Simulation summary

DFT-PBEsol predicts that cubic NaO3Br [P213] has an energy of formation of -0.71 eV per atom. Measurements on NaO3Br (P213) find a formation enthalpy of -334.1 kJ/mol (298.15 K, National Bureau of Standards evaluation of thermochemical measurements). revPBE gives Ta5SbAs3 [Cm] (remark: doubtful: it includes the strain energy of another functional's geometry) an energy of formation of -0.33 eV per atom. DFT-PBE gives trigonal AgAlTe2 [P3m1] (remark: doubtful: it includes the strain energy of another functional's geometry) an energy of formation of -0.23 eV per atom. DFT-PBE gives Cs2InBiCl6 [Fm-3m] an energy of formation of -1.46 eV per atom.